* Na2SiO3 in Cmc2_1: GGA-PBEsol total (electronic + ionic) dielectric constant 5.5
* InPS4 in I-4, biaxially strained by -0.75% in the (100) plane: GGA-PBEsol total (electronic + ionic) dielectric constant 9.7
* wurtzite ZnO in P63mc: PBE+D3(BJ) (remark: doubtful) total (electronic + ionic) dielectric constant 10.4; vs experimental value: static permittivity = 8.8 (298 K)
* InAlO3 in R32, +2.25% uniaxial deformation along [0001], cell otherwise fixed: GGA-PBEsol total (electronic + ionic) dielectric constant 13.6
* MgCdSSe in Pmm2, biaxially strained by -3% in the (001) plane: GGA-PBEsol total (electronic + ionic) dielectric constant 8.3
* SnGeO4 in P2/c, -3.6% biaxial strain in the (100) plane: r²SCAN total (electronic + ionic) dielectric constant 13.0
* α-quartz SiO2 in P3221, -1.2% uniaxial strain along [0001]: GGA-PBEsol total (electronic + ionic) dielectric constant 4.7; vs experimental value: unstrained SiO2 (quartz, P3121): static permittivity = 4.2
* B1 BaS, under uniaxial strain of +2% in the [001] direction: GGA-PBEsol total (electronic + ionic) dielectric constant 15.4; vs experimental value: unstrained BaS (Fm-3m): static permittivity = 11.3
* fluorite-type MgF2 in Fm-3m: GGA-PBEsol total (electronic + ionic) dielectric constant 9.5; vs experimental value: MgF2 (P42/mnm): static permittivity = 5 (bulk value)
* rocksalt SrSe in Fm-3m, biaxially strained by +2% in the (001) plane: GGA-PBEsol total (electronic + ionic) dielectric constant 12.4; vs experimental value: unstrained SrSe (Fm-3m): static permittivity = 8.5
* LiI in Fm-3m: GGA-PBEsol total (electronic + ionic) dielectric constant 13.7; vs experimental value: static permittivity = 16.85
* K2ClBr in P4/mmm, under 1.5 GPa: GGA-PBE total (electronic + ionic) dielectric constant 5.0
* AlInN2 in R-3m: GGA-PBEsol total (electronic + ionic) dielectric constant 28.7
* cubic perovskite CsMgF3: GGA-PBE total (electronic + ionic) dielectric constant 8.2
* ScBN2 in R3m: GGA-PBE total (electronic + ionic) dielectric constant 36.4
* Cs2AgYCl6 in Fm-3m, (001) biaxial strain, ε∥ = +2%, ε⊥ = 0: GGA-PBEsol total (electronic + ionic) dielectric constant 13.7